Calculated properties

Compound; Space group; System; Theory; Remark; Result; lab value
In3GaTe2Se2; F222; -2% uniaxial strain along [001]; hybrid DFT (HSE06); -; calculated direct gap Eg,dir 0.476 eV; -
Se (selenium); P3121, No. 152; biaxially strained by +0.75% in the (0001) plane; SCAN; -; calculated direct gap Eg,dir 0.809 eV; unstrained Se (P3221): smallest direct gap 1.95 eV (at an unstated temperature)
GaSe (gallium(II) selenide); -; two-dimensional crystal; DFT (r2SCAN); -; calculated direct gap Eg,dir 2.581 eV; -
PbSb2O6-type strontium metaantimonate; -; -; revPBE; -; calculated direct gap Eg,dir 3.184 eV; -
ScAlBi2; R3m, No. 160; -; hybrid DFT (HSE06); -; calculated direct gap Eg,dir 0.890 eV; -
SiP; -; sheet; HSE06@PBE; -; calculated direct gap Eg,dir 2.615 eV; -
ordered GaP0.2As0.8; I-4, No. 82; biaxially strained by -0.75% in the (001) plane; WC; -; calculated direct gap Eg,dir 0.616 eV; GaP0.2As0.8 (alloy, F-43m): band gap 1.67 eV (polycrystal, 1e+17 carriers per cm³, 300 K, direct, electroreflectance)
ScCa2BiO6; P4/mmm, No. 123; -; DFT (PBEsol); -; calculated direct gap Eg,dir 0.215 eV; -
ordered Mg0.5Hg0.5S; P-4m2, No. 115; -; DFT (PBE); -; calculated direct gap Eg,dir 1.179 eV; -
SrSnS3; R3m, No. 160; -; HSE06@PBE; -; calculated direct gap Eg,dir 0.925 eV; -
W3MoS4Se4; Pm; +1.5% uniaxial strain along [010], other dimensions held; GFN1-xTB (tight binding); -; calculated direct gap Eg,dir 1.480 eV; -
ordered Cd2Ge0.5Si0.5O4; I-4, No. 82; -; hybrid DFT (HSE06); -; calculated direct gap Eg,dir 2.923 eV; -
ordered MgSn0.5Ge0.5O3; R3, No. 146; biaxially strained by +1% in the (0001) plane; HSE06@PBE; -; calculated direct gap Eg,dir 4.512 eV; -
CsRbH2; P4/mmm; -; DFT (r2SCAN); -; calculated direct gap Eg,dir 3.374 eV; -
MnGa2O4 (manganese gallate); Fd-3m, No. 227; -; hybrid DFT (HSE06); -; "calculated direct gap Eg,dir 3.129 eV; highest spin moment of any atom 4.023 Bohr magnetons"; ordered moment 3.6 μB (spinel, for Mn, Mn2+ on tetrahedral A sites, neutron diffraction)
ZnAl2P2I2; C2, No. 5; biaxially strained by +2% in the (001) plane; DFT (PBE); -; calculated direct gap Eg,dir 1.448 eV; -
SnGeO2; P4/nmm; -; hybrid DFT (HSE06); -; calculated direct gap Eg,dir 2.705 eV; -
HfSnS4; P2/m; -; hybrid DFT (HSE06); doubtful: the step to a band edge, which was taken from another method's bands, may not hold here; calculated direct gap Eg,dir 1.476 eV; -
orthorhombic tridymite (silicon dioxide); C2221, No. 20; biaxially strained by -2.4% in the (100) plane; DFT (PBE); -; calculated direct gap Eg,dir 6.369 eV; unstrained SiO2 (P42/mnm): optical gap 8.75 eV (single crystal, 290 K, optical absorption threshold)
hexagonal CsMgCl3; P63/mmc; -4.5% biaxial strain in the (0001) plane; hybrid DFT (HSE06); -; calculated direct gap Eg,dir 6.728 eV; unstrained CsMgCl3 (P63/mmc): band gap 8.5 eV
YIn2N3; Immm, No. 71; lattice fixed to that of YSc2N3; DFT (PBE); -; calculated direct gap Eg,dir 0.858 eV; -
Pb3GeSSe2Te; -; two-dimensional crystal; DFT (PBE); -; calculated direct gap Eg,dir 1.108 eV; -
γ-Si3N4; Fd-3m; -; HSE06@PBE; -; calculated direct gap Eg,dir 4.767 eV; band gap 4.8 eV (c (cubic))
10H-ZnS; P63mc; -; HSE06@PBE; -; calculated direct gap Eg,dir 3.420 eV; ZnS (sphalerite, F-43m): band gap 3.6 eV
ordered Sn0.375Ge0.625S0.375Se0.625; -; two-dimensional crystal; HSEsol; -; calculated direct gap Eg,dir 1.621 eV; -
SnWO5; Pmn21; -4.5% biaxial strain in the (010) plane, other dimensions held; DFT (PBE); -; calculated direct gap Eg,dir 1.053 eV; -
Al2O3 (aluminum oxide); R3m, No. 160; -1.5% [11-20] uniaxial strain; revPBE; -; calculated direct gap Eg,dir 4.192 eV; unstrained Al2O3 (α, R-3c): band gap 8.7 eV (single crystal)
Sc2GaN3; Immm; -; DFT (LDA); -; calculated direct gap Eg,dir 1.648 eV; -
ZrS3 (zirconium trisulfide); P21/m, No. 11; biaxially strained by +2% in the (001) plane; r2SCAN+D3(BJ); -; calculated direct gap Eg,dir 1.619 eV; unstrained ZrS3 (ZrSe3 type, P21/m): smallest direct gap 2.57 eV (single crystal, E perpendicular to b, optical absorption)
LuOCl (lutetium oxychloride); P4/nmm, No. 129; -; DFT (PBEsol); -; calculated direct gap Eg,dir 4.363 eV; -
ordered Cd0.5Hg0.5S; P-4m2, No. 115; (001) in-plane biaxial strain of -2.25%, no out-of-plane cell relaxation; hybrid DFT (HSE06); -; calculated direct gap Eg,dir 1.002 eV; -
hexagonal boron nitride; -; (0001) in-plane biaxial strain of +3%, no out-of-plane cell relaxation; rev-vdW-DF2; -; calculated direct gap Eg,dir 3.308 eV; BN (hexagonal (h-BN), P63/mmc): smallest direct gap 6.4 eV (film, 300 K, photocurrent spectroscopy)